Calculated properties

Q: What does r2SCAN meta-GGA give for BaHfLa3O12ScY2 (No. 1)?
A: The average volume per atom is 15 Å³ per atom.

Q: What does r2SCAN meta-GGA give for Mg3O5Ru (No. 63) (remark: the magnetic order is undecided)?
A: The total magnetic moment per atom is 0.0 Bohr magnetons per atom.

Task: estimate the r2SCAN+rVV10 result for CoAgAs (P21/m) (remark: the magnetic order is undecided).
Answer: largest atomic magnetic moment 0.41 Bohr magnetons, Js 0.06 T, absolute spin polarisation at the Fermi level 26 % and energy gain of the FM state over the most stable alternative spin configuration 0.0 meV per magnetic atom

Task: estimate the HSE06 hybrid DFT result for Ba2IrMgO6 (No. 225).
Answer: computed band-gap energy 1.7 eV

Q: What does G₀W₀@r2SCAN give for CKO3 (No. 18)?
A: The minimum direct G0W0 band gap (r2SCAN starting point) is 8.96 eV and the Eg,dir − Eg (G0W0 on r2SCAN) is 0.03 eV.

Q: What does r2SCAN+rVV10 give for Y5C2As4 (C2/m)?
A: The total magnetic moment per atom is 0.0 Bohr magnetons per atom.

Q: What does r2SCAN meta-GGA give for OsW (No. 51)?
A: The average volume per atom is 15 Å³ per atom.

Task: estimate the the study of doping limits (r2SCAN, against HSE06's band edges) result for Ba4P4Si (No. 218).
Answer: p-type doping limit above the VBM 0.19 eV and n-type Fermi-level pinning position below the conduction band edge 0.13 eV

Task: estimate the r2SCAN+U result for MnFe6In3GaGeO18 (Pnn2).
Answer: ΔHf -1.8 eV atom⁻¹

Q: What does evGW0 from r2SCAN give for CaLaMgO6Ta (No. 2)?
A: The smallest direct gap from eigenvalue self-consistent GW0 is 7.28 eV.

Q: What does r2SCAN+rVV10 give for O5Sn3Te (No. 4)?
A: The ΔHf is -1.6 eV atom⁻¹.

Q: What does DFT (PBEsol) give for CoCrLaSi2 (No. 129)?
A: The bulk modulus B0 is 121 GPa.

Task: estimate the r2SCAN meta-GGA result for Mn11N14W3 (101) (No. 5).
Answer: E_surf 1.9 J/m2

Q: What does r2SCAN meta-GGA give for Ge6Rh7Y4 (No. 139)?
A: The ΔHf is -0.9 eV atom⁻¹.

Task: estimate the G0W0 with spin-orbit coupling result for Cd2TeSe (I-42d).
Answer: computed band-gap energy 1.5 eV

Task: estimate the r2SCAN meta-GGA result for AgCrGe2 (No. 65).
Answer: average volume per atom 19 Å³ per atom

Q: What does r2SCAN+rVV10 give for the (100) surface of CoS2 (Pa-3)?
A: The E_surf is 0.8 J/m2.

Task: estimate the r2SCAN+U result for CuGeO3 (Cc).
Answer: average volume per atom 10 Å³ per atom
Experiment gives CuGeO3 (Pmma) a volume of 11.95 Å³/atom (diffraction).

Q: What does an independent-particle absorption spectrum (r2SCAN, shifted to HSE06's gap) give for BrHfI2 (No. 12) (gap: HSE06, wavelength: 589, thickness: 500)?
A: The computed absorption onset relative to the band gap is 0.26 eV, the refractive index at 589 nm is 2.17 and the birefringence (λ = 589 nm) is 0.145.

Q: What does HSE06 hybrid DFT give for B5C36N5 (P1)?
A: The computed band-gap energy is 0.5 eV.

Task: estimate the r2SCAN meta-GGA result for C14 Laves phase Fe2Ta.
Answer: computed band-gap energy 0.0 eV
In the lab, Fe2Ta (P63/mmc) shows a band gap of 0 eV (metallic, no gap).

Task: estimate the r2SCAN meta-GGA result for NaNbO6SrV (No. 98).
Answer: ρ 4.93 g cm⁻³, decomposition energy (negative if stable) 43 meV/atom, cohesion energy 5.96 eV atom⁻¹ and density of states at the Fermi energy 0.10 per eV per atom

Task: estimate the DFT (PBEsol) result for Fe2GaNb2Ru2Ti (No. 115).
Answer: average volume per atom 14 Å³ per atom

Q: What does r2SCAN+U give for Co2LiNiO4 (No. 74)?
A: The ρ is 5.68 g cm⁻³.

Q: What does r2SCAN meta-GGA give for Ti4Cr2SiC5 (P63/mmc)?
A: The bulk modulus B0 is 196 GPa.

Q: What does r2SCAN meta-GGA give for RbK5Si6B18 (P-3m1)?
A: The average volume per atom is 13 Å³ per atom.

Q: What does r2SCAN+U give for C2CoNa2O6 (No. 148)?
A: The total magnetic moment per atom is 0.0 Bohr magnetons per atom.

Q: What does r2SCAN meta-GGA give for C4Mn4Th (No. 87)?
A: The largest atomic magnetic moment is 2.42 Bohr magnetons, the Js is 1.11 T, the absolute spin polarisation at the Fermi level is 16 % and the energy gain of the FM state over the most stable alternative spin configuration is 8 meV per magnetic atom.

Q: What does r2SCAN meta-GGA give for HfNa3O5Tb (No. 13)?
A: The ΔHf is -2.9 eV atom⁻¹.

Q: What does r2SCAN meta-GGA give for ThB2 (P6/mmm)?
A: The ΔHf is -0.5 eV atom⁻¹.

Task: estimate the r2SCAN meta-GGA result for CScW (No. 59) (non-spin-polarized).
Answer: ρ 9.17 g cm⁻³, cohesion energy 6.83 eV atom⁻¹ and density of states at the Fermi energy 0.692 per eV per atom

Task: estimate the r2SCAN+U+rVV10 result for FeReF7 (P21).
Answer: computed minimum direct band gap 1.78 eV